Benchmark for K4ZnW3O12 (P-1)

Volume: calculated: HSE 18.39 Å³/atom; r²SCAN 17.68 Å³/atom | expt.: 17.56 Å³/atom (diffraction)